Crystal	Space group	System	Functional	Remark	Result	measured
PtCl3I	C2/m	-	PET-MAD-S 1.6+D3(BJ) (machine-learned potential)	doubtful	bulk modulus 29 GPa	-
AlSnTe3	P-31m	-	rVV10	-	lowest optical phonon at the zone centre (negative if imaginary) 21.00 cm⁻¹	-
ScPt7	Fm-3m	-	DFT-HSE06	-	lowest optical phonon at the zone centre (negative if imaginary) 84.38 cm⁻¹	-
rock-salt tin telluride	-	-	LDA (VWN)	-	calculated band gap 0.00 eV	band gap = 0.3 eV (rock-salt, 0 K, direct)
K2Ag2ThS4	C2/m	-	optB86b-vdW	doubtful	hole mass (harmonic mean over directions) 0.842 m_e	-
Ti3MoC2N2	P4mm	-	DFT-PBEsol	-	bulk modulus 305 GPa	-
ordered IrBiTe0.25Se0.75	R3	-	DFT-PBEsol	-	lowest optical phonon at the zone centre (negative if imaginary) 74.96 cm⁻¹	-
HgO2 (mercury peroxide)	Pa-3	under 15 GPa	DFT-PBEsol	-	volume 12.2 Å³/atom	HgO2 (Pbca) at ambient pressure: volume = 14.62 Å³/atom (diffraction)
TiMnRu2	P4/mmm	-	DFT-HSE06	without LO-TO splitting	highest zone-center phonon frequency 287 cm-1	-
TiSi (titanium monosilicide)	P4/mmm	keeping the TiAl lattice	DFT-PBEsol	without LO-TO splitting	highest zone-center phonon frequency 270 cm-1	-
D019 WIr3	P6_3/mmc	-	DFT-PBEsol	-	lowest optical phonon at the zone centre (negative if imaginary) 103.6 cm⁻¹	-
GaAl6P7	R3m	-	DFT-PBEsol	-	volume 20.4 Å³/atom	-
CsNbF3	Pm-3m	-	DFT-r2SCAN	-	volume 16.8 Å³/atom	-
InSbTe2	P4/mmm	-	DFT (LDA)	-	volume 29.9 Å³/atom	-
LiAgGa2Se4	I-42m	-	DFT-PBEsol	doubtful	hole mass (harmonic mean over directions) 0.328 m_e	-
TaNbAsN	Pmm2	-	vdW-DF3-opt1	-	volume 14.1 Å³/atom	-